KCaPbNbO6 (space group F-43m); MACE-MPA-0 (machine-learned potential); frequency of the lowest Γ-point optical mode (negative values denote imaginary frequencies): -203.0 cm-1
t-Se; PBE+D3; frequency of the lowest Γ-point optical mode (negative values denote imaginary frequencies): 110.8 cm-1
InB3N4 (space group P-43m); DFT (LDA); frequency of the lowest Γ-point optical mode (negative values denote imaginary frequencies): 277.4 cm-1; average high-frequency dielectric constant: 5.549; n∞ (orientational average): 2.356; ne − no: 0.000
Pb4Sn3Se7 (space group R3m); MACE-MPA-0 (machine-learned potential); frequency of the lowest Γ-point optical mode (negative values denote imaginary frequencies): 23.12 cm-1
PbGe3 (space group P3m1), at the lattice parameters of SnGe3; DFT (PBEsol); frequency of the lowest Γ-point optical mode (negative values denote imaginary frequencies): 20.74 cm-1
PtAg3 (space group Pm-3m), +0.75% biaxial strain in the (001) plane; EAM (force field); frequency of the lowest Γ-point optical mode (negative values denote imaginary frequencies): 98.63 cm-1
SnO2, sheet; rev-vdW-DF2; frequency of the lowest Γ-point optical mode (negative values denote imaginary frequencies): 367.6 cm-1
ordered Sn0.25Si0.75 (space group Fmm2); GFN1-xTB (tight binding); frequency of the lowest Γ-point optical mode (negative values denote imaginary frequencies): 74.61 cm-1
TiPt3Si3Ge (space group Pm); PET-MAD-S 1.6 (machine-learned potential); frequency of the lowest Γ-point optical mode (negative values denote imaginary frequencies): 61.31 cm-1
hcp Ni (space group P6_3/mmc); SevenNet-0 (machine-learned potential); frequency of the lowest Γ-point optical mode (negative values denote imaginary frequencies): 140.8 cm-1
SrGa2 (space group P6/mmm), uniaxial [1-100] strain of -0.8%; DFT (PBEsol); frequency of the lowest Γ-point optical mode (negative values denote imaginary frequencies): 70.49 cm-1
Ti4Pt3NiSi8 (space group Pm); PET-OMat-S (machine-learned potential); frequency of the lowest Γ-point optical mode (negative values denote imaginary frequencies): 57.76 cm-1
TaRuNi2 (space group P4/mmm); DFT (PBE); frequency of the lowest Γ-point optical mode (negative values denote imaginary frequencies): 136.1 cm-1
MoAl2 (space group P4/mmm), under biaxial strain of +0.75% in the (001) plane; DFT (r2SCAN); frequency of the lowest Γ-point optical mode (negative values denote imaginary frequencies): 162.0 cm-1
Co2P (space group Fm-3m), +2.25% biaxial strain in the (001) plane, other dimensions held; PET-OMat-S (machine-learned potential); frequency of the lowest Γ-point optical mode (negative values denote imaginary frequencies): 258.5 cm-1
ordered Na0.5Li0.5Cl (space group P4/mmm); WC; frequency of the lowest Γ-point optical mode (negative values denote imaginary frequencies): 30.23 cm-1
Ni3Cu4 (space group I4/mmm); EAM (force field); frequency of the lowest Γ-point optical mode (negative values denote imaginary frequencies): 79.94 cm-1
HfSe2, 2D slab, uniaxially strained in-plane by +2.4%, normal to a shortest lattice vector, remaining dimensions unchanged; DFT (PBEsol); frequency of the lowest Γ-point optical mode (negative values denote imaginary frequencies): 96.07 cm-1
Ba2SnAs2 (space group Cmc21); MACE-MPA-0 (machine-learned potential); frequency of the lowest Γ-point optical mode (negative values denote imaginary frequencies): 35.02 cm-1
SrLaGaO4 (space group I4mm), uniaxial [110] strain of +1%; DFT (PBEsol); frequency of the lowest Γ-point optical mode (negative values denote imaginary frequencies): 85.60 cm-1; average high-frequency dielectric constant: 4.526; n∞ (orientational average): 2.127 [expt.: unstrained SrLaGaO4 (tetragonal, I4/mmm): electronic permittivity 4.54 (along a, infrared reflectance); unstrained SrLaGaO4 (alloy, I4/mmm): refractive index 2.0189 (in the basal plane, ellipsometry at 488 nm)]
NaSnP (space group P6_3mc), (10-10) in-plane biaxial strain of +3%, no out-of-plane cell relaxation; DFT (PBE); frequency of the lowest Γ-point optical mode (negative values denote imaginary frequencies): 22.78 cm-1
Zn (space group P6/mmm); PET-OMAD-S (machine-learned potential); frequency of the lowest Γ-point optical mode (negative values denote imaginary frequencies): -48.01 cm-1
Ru (space group P63/mmc); GFN1-xTB (tight binding); frequency of the lowest Γ-point optical mode (negative values denote imaginary frequencies): 85.71 cm-1
TaWMo3P5 (space group P3m1); PET-MAD-S 1.6 (machine-learned potential); frequency of the lowest Γ-point optical mode (negative values denote imaginary frequencies): 80.80 cm-1